silica (SiO2) (I41/amd), at 9 gigapascals; hybrid DFT (HSE06); calculated VBM–CBM gap 8.7 eV [experiment: SiO2 (phase not stated) at ambient pressure: band gap 9.0 eV (300 K)]
ordered Sn0.625Si0.375 (Cm); DFT (r2SCAN); calculated VBM–CBM gap 0.0 eV
Ir3Ni3GeSi2 (P-6), -2.25% isotropic strain within the (0001) plane; DFT (r2SCAN); calculated VBM–CBM gap 0.0 eV
HfTiO4 (I41/a); DFT (LDA); calculated VBM–CBM gap 3.2 eV [experiment: HfTiO4 (orthorhombic, Pbcn): optical gap 3.42 eV (film, annealed, indirect allowed transition, XPS Hf:Ti 0.38:0.62, optical absorption)]
Mo2Se3Te (Imm2), +0.75% biaxial strain in the (010) plane; PBE+D3(BJ); calculated VBM–CBM gap 0.7 eV [experiment: Mo2Se3Te (alloy, P63/mmc): optical gap 1.42 eV (1 layer, photoluminescence peak)]
Al4GeO8 (C2/m); hybrid DFT (HSE06); calculated VBM–CBM gap 5.9 eV
Mg3Zn5S7Se (P3m1); HSE06@PBE; calculated VBM–CBM gap 2.8 eV
ordered Si0.5Ge0.5 (P3m1); DFT (r2SCAN); calculated VBM–CBM gap 0.7 eV [experiment: Si0.5Ge0.5 (alloy, amorphous): optical gap 1.45 eV (film, hydrogenated a-Si,Ge:H, about 50 at.% Ge, glow discharge, Tauc plot)]
CdHgSTe (Pmm2), +2% isotropic strain within the (001) plane; DFT-PBEsol; calculated VBM–CBM gap 0.0 eV
Mo2Cu (P-3m1), in the Co2Cu lattice; DFT-PBE; calculated VBM–CBM gap 0.0 eV
Hf3Ti3C4 (P3m1); revPBE; calculated VBM–CBM gap 0.0 eV
HfSnTe2Se2 (C2), +1.5% strain along the [100] axis, no transverse cell relaxation; hybrid DFT (HSE06); calculated VBM–CBM gap 1.0 eV
RhGe (Pm-3m), +4.5% shear strain between [110] and [001]; PW91; calculated VBM–CBM gap 0.0 eV [experiment: unstrained RhGe (P213): band gap 0 eV (metallic, no gap)]
Ti3ZrO8 (Pmm2); DFT-PBE; calculated VBM–CBM gap 2.8 eV
In2Al2As2SbP (Pm), +1% isotropic strain within the (100) plane; hybrid DFT (HSE06); calculated VBM–CBM gap 1.0 eV
NaLaSn2O6 (Fm-3m), at 10 GPa; r²SCAN0; calculated VBM–CBM gap 5.5 eV
Y2Sc3N5 (C2/m), +1.5% biaxial strain in the (001) plane; DFT (LDA); calculated VBM–CBM gap 0.0 eV
ordered Hf0.25Zr0.75C (Pm-3m), +1.2% isotropic strain within the (110) plane; RPBE; calculated VBM–CBM gap 0.0 eV
chromium ditelluride (CrTe2), nanosheet, uniaxial strain of +1.6% parallel to the shortest primitive vector, no Poisson relaxation; DFT-PBE; calculated VBM–CBM gap 0.0 eV
RbLaS2 (R-3m); HSE06@PBE; calculated VBM–CBM gap 3.6 eV [experiment: RbLaS2 (R-3m): band gap 3.84 eV (doped, band edge in photoluminescence excitation)]
ordered Ge0.875Si0.125 (Pmm2); hybrid DFT (HSE06) (remark: doubtful: the step to a band edge, which was taken from another method's bands, may not hold here); calculated VBM–CBM gap 0.8 eV
Hg2AuBi (F-43m); DFT (r2SCAN); calculated VBM–CBM gap 0.0 eV
FeCo3 (Pm-3m); DFT (r2SCAN); calculated VBM–CBM gap 0.0 eV
CsCl-type TlBr (Pm-3m); rev-vdW-DF2; calculated VBM–CBM gap 1.8 eV [experiment: band gap 2.7 eV (CsCl type, approximate)]